Task: estimate the r2SCAN result for TiVPt2 [I4/mmm].
Answer: volumetric mass density 13.64 g cm⁻³, energy relative to competing phases 0 meV atom⁻¹, cohesive energy (E$_{coh}$) 6.02 eV per atom and N(E$_F$) 0.53 per eV per atom

Q: What does r2SCAN give for MgNpRuO6 [P321]?
A: The mean atomic volume is 12 A^3/atom.

Task: estimate the r2SCANh result for NbO$_2$ [Immm].
Answer: formation enthalpy -2.8 eV per atom
Experimentally, NbO2 (I41/a) has a formation enthalpy of -795 kJ/mol (298 K).

Task: estimate the HSE06 result for Y$_2$ZrO$_5$ [Pnma].
Answer: calculated electronic band gap 4.7 eV

Task: estimate the r2SCAN+rVV10 result for B$_6$As [Cmcm].
Answer: volumetric mass density 3.59 g cm⁻³, energy relative to competing phases 15 meV atom⁻¹ and cohesive energy (E$_{coh}$) 6.03 eV per atom
In the lab, B6As (rhombohedral, R-3m) shows a density of 3.58 g/cm³.

Q: What does r2SCAN+rVV10 give for Bi$_3$O$_2$S$_2$Cl [I4mm]?
A: The total magnetic moment per atom is 0.0 μB/atom.

Task: estimate the r2SCAN result for Co$_3$Ni$_4$B$_3$ [P6$_3$mc].
Answer: formation enthalpy -0.2 eV per atom

Task: estimate the a test of r2SCAN's magnetic order (no splitting calculated) result for BaNi$_2$O$_2$ [I4$_1$/amd] (remark: not an altermagnet).
Answer: average altermagnetic spin splitting (HSE06) 0.000 eV

Task: estimate the r2SCAN result for MnCoGe [P6$_3$mc] (remark: the magnetic order is undecided).
Answer: total magnetic moment per atom 0.0 μB/atom
Experiment gives MnCoGe (orthorhombic TiNiSi-type, Pnma) a saturation moment per atom of 1.287 μB (literature measurement).

Task: estimate the r2SCAN result for α-GaF$_3$.
Answer: mean atomic volume 12 A^3/atom
As measured, GaF3 (R-3c) has a volume of 11.77 Å³/atom (293 K, diffraction).

Task: estimate the r2SCAN+rVV10 result for NbTeF$_2$ [P2$_1$/m].
Answer: total magnetic moment per atom 0.0 μB/atom

Task: estimate the r2SCAN result for Hf$_4$NiB [C2/m].
Answer: volumetric mass density 12.69 g cm⁻³, energy relative to competing phases 33 meV atom⁻¹, cohesive energy (E$_{coh}$) 6.45 eV per atom and N(E$_F$) 0.66 per eV per atom